Compound, Space group, measured, Theory, Remark, Highest optical phonon frequency at Γ [1/cm]
GaHgBr4, P-1, -, rVV10, without LO-TO splitting, 272
AlN, -, "AlN (F-43m): highest zone-centre phonon = 646 cm⁻¹ (film, infrared spectroscopic ellipsometry)", r2SCAN, without LO-TO splitting, 742